| Crystal | Space group | System | Theory | Remark | Result | measured |
|---|---|---|---|---|---|---|
| alpha-quartz SiO2 | P3221 | As on Si's site next to Mg on Si's site | PBE0 | - | charge-state transition level (0/-) referenced to the VBM 2.50 eV | - |
| YCuTe2 | #156 | point defect Mg_Y, optimal growth conditions for forming the defect | r2SCAN+rVV10 with HSE06 band edges | - | energy of defect formation with the Fermi level at the gap centre 0.02 eV | - |
| GeO2 | #136 | Be_i diffusion, rutile, 2+ charge state | HSE | - | migration barrier along [0 0 1] 0.61 eV | - |
| YAlO3 | Pnma | (001) surface, ending in 2 O over O | r²SCAN | - | occupied surface-state energy relative to the VBM 0.48 eV; energy separation of unfilled surface states below the conduction-band bottom 1.66 eV; tensile surface stress τ averaged over in-plane directions 2.8 N/m | - |
| Sr2Au3Si | #25 | (111) surface, Au termination above Au and 2 Sr | r²SCAN | - | vacuum work function 3.28 eV | - |
| KLiZnP2O7 | #26 | (110) surface, half a plane of K termination above 2 O, from the bulk band edges | r²SCAN | - | CBM depth below vacuum 1.59 eV | - |
| BeSnAsP | #24 | point defect C_As, optimal growth conditions for forming the defect | r2SCAN with HSE06 band edges | - | formation energy at the VBM for charge state 0 2.78 eV; formation energy at the VBM for charge state -1 2.81 eV | - |
| CuCr2O6 | P-1 | - | r²SCAN | - | magnetic moment 0.11 μB per atom | - |
| AsS2 | #4 | point defect Vac_As (q = 0), 2a site (0.41, 0.29, 0.47), As-rich conditions | r2SCAN+rVV10 | - | formation energy before geometry optimization 3.30 eV; Δμ_tot 1 Bohr magnetons | - |
| Ca2Ta2O7 | #12 | point defect Ca_i | r2SCAN with HSE06 band edges | further charges may be stable | charge-state transition level (2+/+) referenced to the VBM 4.76 eV; charge-state transition level (2+/+) under the CBM 1.49 eV; charge-state transition level (+/0) referenced to the VBM 5.03 eV; charge-state transition level (+/0) under the CBM 1.22 eV | - |
| K-phase YSiO2N | C2/c | P on Si's site, site 8f at 0.08 0.17 0.63, in the growth that favours it most | r2SCAN with HSE06 band edges | further charges may be stable; By its imaginary polar vibration the perfect crystal would distort at 0 K, and these numbers are for the undistorted form | energy of defect formation with the Fermi level at the gap centre -0.13 eV | - |
| hexagonal BaAl2O4 | #173 | - | r²SCAN | - | calculated energy gap 4.76 eV | optical gap = 6.5 eV (roughly, at 10 K, by ultraviolet excitation spectroscopy, on a powder) |
| BeAl2SiN4 | #121 | point defect O_N, optimal growth conditions for forming the defect | r2SCAN with HSE06 band edges | - | formation energy at the VBM for charge state +1 -2.64 eV; formation energy at the VBM for charge state 0 1.98 eV; formation energy at the VBM for charge state -1 7.28 eV | - |
| Ba2SnS4 | #14 | (110) surface, Ba termination above S, from the bulk band edges | HSE | - | CBM depth below vacuum 1.83 eV | - |
| Si2N2O | Cmc21 | F on O's site next to a vacancy of O | HSE | - | E_bind ((F_O-Vac_O) (q = +3) from F_O (q = +1) + Vac_O (q = +2), energy cost of separating the pair) -0.90 eV; E_bind ((F_O-Vac_O) (q = +1) from F_O (q = +1) + Vac_O (q = 0), energy cost of separating the pair) 0.02 eV; E_bind ((F_O-Vac_O) (q = -1) from F_O (q = -1) + Vac_O (q = 0), energy cost of separating the pair) 0.11 eV; E_bind ((F_O-Vac_O) (q = -2) from F_O (q = -1) + Vac_O (q = -1), energy cost of separating the pair) -0.15 eV | - |
| Sr3P4 | Fdd2 | (130) surface, ending in P over 3 P | r2SCAN+rVV10 | - | occupied surface-state energy relative to the VBM 0.54 eV; tensile surface stress τ averaged over in-plane directions 0.8 N/m | - |
| SrMgSn | #62 | (001) surface, Sr termination above Sn | r²SCAN | - | surface energy 0.73 J/m2 | - |
| A15 Cr3Ge | - | dilute La dopant | r²SCAN | it replaces Cr | heat of solution ΔH_sol at the solubility limit 6.22 eV; solute relaxation volume 45.6 Å³ per solute atom | - |
| corundum-type In2S3 | - | In vacancy (Vac_In) diffusion, ion charge: 3, path: the easiest | r2SCAN on a learned potential's paths | - | E_mig 1.16 eV | - |
| Ba2Ca2Bi2O | #139 | (210) surface, Ba2Ca2Bi2O termination above Ba2Ca2Bi2O | r2SCAN+rVV10 | - | surface energy 0.93 J/m2 | - |
| CoNi3Si4 | #11 | (100) surface, Si termination above CoNi and, on the other side, Si termination above 2 Ni | r²SCAN | - | average surface energy 2.63 J/m2; isotropic part of the mean tensile surface stress 2.1 N/m | - |
| monoclinic GaTe | #12 | point defect I_Te, 4i Wyckoff site with reduced coordinates (0.04, 0, 0.33) | r2SCAN+rVV10 with HSE06 band edges | - | charge-state transition level (+/-) referenced to the VBM 1.28 eV; charge-state transition level (+/-) under the CBM 0.40 eV | - |
| BGO (Bi4Ge3O12) | - | point defect Vac_Ge, optimal growth conditions for forming the defect | r2SCAN with HSE06 band edges | - | energy of defect formation with the Fermi level at the gap centre 2.39 eV | - |
| Ba2YWO6 | #12 | (010) surface, O termination above 2 Ba, from the bulk band edges | r2SCAN+U | - | ionization potential 1.90 eV | - |
| ScTa4C4 | I4/m | (101) surface, ending in Ta over C and Ta | r²SCAN | - | outward relaxation of surface Ta atoms relative to the slab center -0.18 Å | - |
| IrS2 | #62 | point defect Br_S, 4c position, (x, y, z) = (0.49, 0.25, 0.72) | HSE | further charges may be stable | charge-state transition level (+/0) referenced to the VBM 1.08 eV; charge-state transition level (+/0) under the CBM 0.06 eV | - |
| Sc5TiZn6 | #65 | (100) surface, Sc5TiZn6 termination above Sc5TiZn6 | r²SCAN | - | tensile surface stress τ averaged over in-plane directions 1.1 N/m | - |
| AcBi3S6 | #11 | point defect Bi_S, Wyckoff position 2e (0.1, 0.25, 0.93), at the chemical potential limit most favorable to the defect | r2SCAN+rVV10 with HSE06 band edges | further charges may be stable | formation energy at the VBM for charge state +3 -0.45 eV; formation energy at the VBM for charge state +2 0.47 eV; formation energy at the VBM for charge state +1 0.99 eV; formation energy at the VBM for charge state 0 1.60 eV; formation energy at the VBM for charge state -1 2.44 eV | - |
| t-HfO2 | - | point defect Vac_O (q = 0), O-rich conditions | r²SCAN | - | defect formation energy 6.46 eV | - |
| cubic ZnO2 | - | point defect N_O | r2SCAN with HSE06 band edges | - | ZPL (e⁻ capture at q = 0) 2.38 eV; Franck-Condon shift dFC for capture of an electron by a center of charge 0 1.09 eV; mean phonon energy Eph for capture of an electron by the 0 charge state 84 meV; lower bound on the HR factor for electron capture at charge 0 13.0; classical activation energy for non-radiative electron capture by a centre of charge 0 0.38 eV; free-to-bound emission peak (radiative electron capture, initial q = 0) 1.29 eV | - |
| AgCuGa2O4 | #187 | point defect Ga_Cu, optimal growth conditions for forming the defect | r2SCAN with HSE06 band edges | further charges may be stable | formation energy at the VBM for charge state +2 1.38 eV; formation energy at the VBM for charge state +1 2.00 eV; formation energy at the VBM for charge state 0 3.23 eV | - |
| NiFeSe2 | #115 | - | r2SCAN+rVV10 | - | average volume per atom 19.2 Å³/atom | - |